Computed values

chalcopyrite MgGeSb2
functional: DFT-LDA
remark: doubtful: it includes the strain energy of another functional's geometry
formation energy: -0.05 eV/atom

beta-AlCo, [110], [001] shear strain component = +3.6%
functional: vdW-DF-cx
calculated band gap: 0.00 eV
expt.: unstrained AlCo (Pm-3m): band gap 0 eV (metallic, no gap)

Al2InBN4 in P-42m, no. 111, at p = 5 GPa
functional: r2SCAN meta-GGA
lowest optical phonon at the zone centre (negative if imaginary): 216.2 cm⁻¹
mean lattice thermal conductivity at 300 K: 52.77 W/(m K)
lattice thermal conductivity across the c axis at 300 K: 55.87 W/(m K)
lattice thermal conductivity along the c axis at 300 K: 46.56 W/(m K)
mean lattice thermal conductivity at 300 K with a single isotope of each element: 53.27 W/(m K)

BaAs2Sb in C2/m, no. 12
functional: HISS
calculated band gap: 0.91 eV

ordered Ge0.125Si0.875 in I-42m, no. 121
functional: HSE06 hybrid DFT
calculated smallest direct gap: 1.259 eV

hexagonal GaTe in P63/mmc, +3.6% shear strain between [11-20] and [1-100]
functional: rVV10
remark: without LO-TO splitting
highest zone-center phonon frequency: 265 cm-1
expt.: GaTe (P63/mmc): highest zone-centre phonon 287.1 cm⁻¹ (film, micro-Raman)

LuLaO3 in R-3, no. 148
functional: r2SCAN meta-GGA
static dielectric constant: 18.6
expt.: LuLaO3 (perovskite, Pnma): static permittivity 22 (single crystal)

ScYAs2 in R-3m, no. 166
functional: r2SCAN meta-GGA
remark: without LO-TO splitting
highest zone-center phonon frequency: 263 cm-1